| Formula | Symmetry | System | experimental value | Method | Remark | Result |
|---|---|---|---|---|---|---|
| YAP (YAlO₃) | - | - | YAlO3 (P63/mmc): volume = 12.34 Å³/atom (diffraction) | r2SCAN+rVV10 | - | volume 10.1 Å³ per atom |
| Ta₈Nb₂Hg₄C₅ | R3̄m, #166 | - | - | DFT (r2SCAN) | - | density 13.74 g/cm³; states at Fermi level 0.29 per eV per atom |
| CdUO4 | Cmmm | (100) surface | - | r2SCAN+rVV10 | - | surface energy 0.59 J/m² |
| Lu2CdSe4 | P2/c | (010) surface | - | r2SCAN+rVV10 | - | surface energy 0.31 J/m² |
| Pb₆BeI₁₄ | R3, #146 | - | - | r2SCAN+rVV10 | - | formation energy -0.68 eV per atom |
| Be₄GaAsTe₄(101̄4) surface | R3m, #160 | - | - | band alignment in G0W0 (on r2SCAN's bands) | - | ionisation energy by G0W0 6.36 eV; electron affinity by G0W0 at the most stable face 3.93 eV |
| Cs₂PdI₂Cl₄(301) surface | I4/mmm, #139 | - | - | r2SCAN+rVV10 | - | surface energy 0.25 J/m² |
| ThOs₂Si₂ | I4/mmm, #139 | - | - | DFT (PBEsol) | - | volume 17.1 Å³ per atom |
| 10^19.85 cm⁻³ Mg-doped CuScO₂ from growth at 1100 °C, Cu share 0 and anion share 0 | - | - | - | VASP (PBEsol with hybrid band edges) | in holes, at the solubility limit | log10 of the doping limit per cm³ 19.14 |
| Gd₂MgNi₂ | P4/mbm, #127 | - | - | DFT (r2SCAN) | - | formation energy -0.27 eV per atom |
| Cs₂Ag₂SnS₄ | P4₂/mcm, #132 | element: Ag, temperature: 600, vacancies: 0 | - | PET-MAD, by classical dynamics | - | log10 of Ag's tracer diffusion coefficient (or its upper limit) at 600 K in the perfect crystal, in dynamics under a universal potential -5.15 cm²/s; log10 of Ag's ionic conductivity (or its upper limit) at 600 K in the perfect crystal, in dynamics under a universal potential -0.43 S/cm; activation energy of Ag's diffusion in the perfect crystal, in dynamics under a universal potential 0.07 eV |
| Ba₃La₂Gd₂O₉ | R3, #146 | - | - | DFT (r2SCAN) | - | volume 18.7 Å³ per atom |
| Ba2PbUO6 | P21/c | - | - | hybrid DFT (HSE06) | - | calculated band gap 3.00 eV |
| AlVO₄ | Cmcm, #63 | - | - | G0W0 with the Bethe-Salpeter equation (from r2SCAN) | - | calculated optical gap by G0W0 and the Bethe-Salpeter equation 4.18 eV; energy of the lowest direct exciton by G0W0 and the Bethe-Salpeter equation 4.18 eV; calculated binding energy of the exciton that the optical gap counts 1.35 eV |
| ScPd2Si2 | I4/mmm | - | - | DFT (r2SCAN) | - | magnetic moment 0.00 μB per atom |
| Ba₅Si₃ | I4/mcm, #140 | - | Ba5Si3 (P4/ncc): formation enthalpy = -339.2 kJ/mol, or -0.4394 eV/atom (powder, Knudsen effusion vapour pressures) | r2SCAN+rVV10 | - | formation energy -0.47 eV per atom |
| Ba₂H₃(BH₄) | P3m1, #156 | - | - | DFT (r2SCAN) | - | density 3.70 g/cm³; energy above competing phases -25 meV/atom; cohesive energy 3.23 eV/atom |
| ordered CrTe₀.₅Se₀.₅ | P4/mmm, #123 | - | - | DFT (r2SCAN) | - | density 6.01 g/cm³; energy above competing phases 92 meV/atom; cohesive energy 3.41 eV/atom; states at Fermi level 0.38 per eV per atom |
| Si: the Si(001) surface with 2 B and 4 H added, structure 822b1f | - | - | - | Our DFT code (PBEsol) | - | energy from the start 0.29 eV |
| SrCuC(112̄) surface | C2/m, #12 | - | - | DFT (r2SCAN) | - | surface energy 0.55 J/m² |
| HfN/HfO₂ (2.1 nm)/SiO₂ (0.5 nm) with 2 C and 1 N in the oxygen plane and 1 vacant site(s) in the second plane | - | - | - | Our DFT code (LDA) | - | threshold voltage -0.133 V; log10 of the gate leakage -2.17 A/cm²; channel charge 15.3 10¹²/cm²; effective work function 4.07 eV; work of separation 8.09 J/m² |
| orthorhombic perovskite KHgF₃ | - | element: F, temperature: 800, vacancies: 0 | - | PET-MAD corrected by r2SCAN, by classical dynamics | an upper limit | log10 of F's tracer diffusion coefficient (or its upper limit) at 800 K in the perfect crystal, in dynamics under a potential corrected by DFT -6.51 cm²/s; log ionic conductivity of F (or its upper limit) at 800 K in the perfect crystal -1.50 log₁₀ of S/cm |
| ThNF | R3̄m, #166 | - | - | r2SCAN+rVV10 | - | formation energy -3.06 eV per atom |
| magnesium-doped c-GaN with a doping level of 10^17.8 cm⁻³, grown in 10^0 bar of hydrogen at 1350 °C (anion share 1) and post-annealed at 900 °C | - | - | - | Our DFT code (r2SCAN) | hydrogen from H2 or its compound with the anion, whichever gives it the lower chemical potential | Fermi level at 300 K 0.145 eV |